Simulation summary

With SevenNet-l3i5 (machine-learned potential), we obtain for LiAu$_{2}$ [P$\bar{3}$m1, no. 164] (+3.6% (0001) biaxial strain) (remark: without LO-TO splitting) a highest phonon wavenumber at q = 0 (without LO–TO splitting) of 395 1/cm. With Stillinger-Weber (force field), we obtain for Cd$_{4}$S$_{2}$SeTe [Cm, no. 8] (remark: without LO-TO splitting) a highest phonon wavenumber at q = 0 (without LO–TO splitting) of 360 1/cm. Calculations on Ba$_{3}$HfTi$_{2}$O$_{9}$ [Cmmm, no. 65] with MACE-MPA-0+D3(BJ) (machine-learned potential) (remark: without LO-TO splitting) yield a highest phonon wavenumber at q = 0 (without LO–TO splitting) of 762 1/cm. Calculations on Ba$_{2}$SnZrO$_{6}$ [P4/mmm, no. 123] with SevenNet-0 (machine-learned potential) (remark: without LO-TO splitting) yield a highest phonon wavenumber at q = 0 (without LO–TO splitting) of 669 1/cm. Calculations on AgSbOS [P3m1] with MACE-MPA-0 (machine-learned potential) (remark: doubtful: it relaxed to a cell whose proportions differ from the given one's by over 8%; without LO-TO splitting) yield a highest phonon wavenumber at q = 0 (without LO–TO splitting) of 290 1/cm. With PBE+D3(BJ), we obtain for rhombohedral Bi$_{2}$Se$_{3}$ [R$\bar{3}$m, no. 166] (remark: without LO-TO splitting) a highest phonon wavenumber at q = 0 (without LO–TO splitting) of 179 1/cm. In the lab, it shows a highest zone-centre phonon of 172.5 cm⁻¹ (Raman). With PBEsol, we obtain for Ca$_{2}$HfZrO$_{6}$ [P4/mmm, no. 123] (remark: without LO-TO splitting) a highest phonon wavenumber at q = 0 (without LO–TO splitting) of 827 1/cm. With PBE, we obtain for Cs$_{2}$MoNaF$_{6}$ [Fm$\bar{3}$m, no. 225] (+1.2% (111) biaxial strain) (remark: without LO-TO splitting) a highest phonon wavenumber at q = 0 (without LO–TO splitting) of 476 1/cm. With PET-OMat-S (machine-learned potential), we obtain for HfZrO$_{4}$ [P$\bar{4}$m2, no. 115] ((001) plane strained biaxially by +1.5%, remaining dimensions unchanged) (remark: without LO-TO splitting) a highest phonon wavenumber at q = 0 (without LO–TO splitting) of 611 1/cm. Calculations on Pb$_{2}$SeTe [R$\bar{3}$m, no. 166] (+1% (0001) biaxial strain) with PET-OMat-S (machine-learned potential) (remark: without LO-TO splitting) yield a highest phonon wavenumber at q = 0 (without LO–TO splitting) of 116 1/cm. With PET-MAD-S 1.6 (machine-learned potential), we obtain for Ta$_{3}$NbC$_{4}$ [I4/mmm, no. 139] (remark: without LO-TO splitting) a highest phonon wavenumber at q = 0 (without LO–TO splitting) of 610 1/cm. Calculations on Bi2RuAlO6 [R-3] with MACE-MPA-0 (machine-learned potential) (remark: without LO-TO splitting) yield a highest phonon wavenumber at q = 0 (without LO–TO splitting) of 578 1/cm. With PBEsol, we obtain for YAl2N3 [P3m1] (remark: without LO-TO splitting) a highest phonon wavenumber at q = 0 (without LO–TO splitting) of 773 1/cm. With rigid-ion Morse (force field), we obtain for tetragonal perovskite BaTiO$_{3}$ (uniaxial [100] strain of +2%, laterally clamped) (remark: doubtful; without LO-TO splitting) a highest phonon wavenumber at q = 0 (without LO–TO splitting) of 631 1/cm. As measured, unstrained BaTiO3 (P4mm) has a highest zone-centre phonon of 515 cm⁻¹ (single crystal, Raman). Calculations on Ga$_{4}$Se$_{3}$S [Pm, no. 6] with PBE+D3(BJ) (remark: without LO-TO splitting) yield a highest phonon wavenumber at q = 0 (without LO–TO splitting) of 320 1/cm. Measurements on Ga4Se3S (alloy, P-6m2) find a highest zone-centre phonon of 324.9 cm⁻¹ (300 K, Raman scattering). With SevenNet-l3i5 (machine-learned potential), we obtain for Au6AsPO8 [P23] (remark: without LO-TO splitting) a highest phonon wavenumber at q = 0 (without LO–TO splitting) of 841 1/cm. Calculations on CrNbS$_{4}$ [P$\bar{6}$m2, no. 187] with LDA (remark: doubtful; without LO-TO splitting) yield a highest phonon wavenumber at q = 0 (without LO–TO splitting) of 463 1/cm. With PET-MAD-S 1.6 (machine-learned potential), we obtain for hexagonal-diamond Ge [P63/mmc] (+2.4% shear strain between [11-20] and [0001]) (remark: without LO-TO splitting) a highest phonon wavenumber at q = 0 (without LO–TO splitting) of 290 1/cm. In experiments on unstrained Ge (4-layer polytype, P63/mmc), the highest zone-centre phonon is 299 cm⁻¹ (powder, Raman). With GFN1-xTB (tight binding), we obtain for wurtzite InN [P63mc] (+2.4% shear strain between [0001] and [1-100]) (remark: without LO-TO splitting) a highest phonon wavenumber at q = 0 (without LO–TO splitting) of 432 1/cm. In experiments on InN (F-43m), the highest zone-centre phonon is 457 cm⁻¹ (film, Raman scattering). With MACE-MPA-0 (machine-learned potential), we obtain for TiNbCo$_{6}$ [P$\bar{6}$m2, no. 187] (remark: without LO-TO splitting) a highest phonon wavenumber at q = 0 (without LO–TO splitting) of 248 1/cm. With PBE, we obtain for cubic NbC (remark: without LO-TO splitting) a highest phonon wavenumber at q = 0 (without LO–TO splitting) of 522 1/cm. In the lab, it shows a zone-centre TO phonon of 17 THz (zone-centre optical mode, TO and LO not distinguished). With r2SCAN+rVV10, we obtain for PbBr$_{2}$ [Cmce, no. 64] ((001) plane strained biaxially by +3%, remaining dimensions unchanged) (remark: without LO-TO splitting) a highest phonon wavenumber at q = 0 (without LO–TO splitting) of 135 1/cm. Calculations on KBaI$_{3}$ [R$\bar{3}$, no. 148] with PET-OMat-S+D3(BJ) (machine-learned potential) (remark: without LO-TO splitting) yield a highest phonon wavenumber at q = 0 (without LO–TO splitting) of 113 1/cm. Calculations on B1 NaBr with r2SCAN+rVV10 (remark: doubtful; without LO-TO splitting) yield a highest phonon wavenumber at q = 0 (without LO–TO splitting) of 146 1/cm. When NaBr (Fm-3m) is measured, the highest zone-centre phonon is 135 cm⁻¹ (film, far-infrared transmission).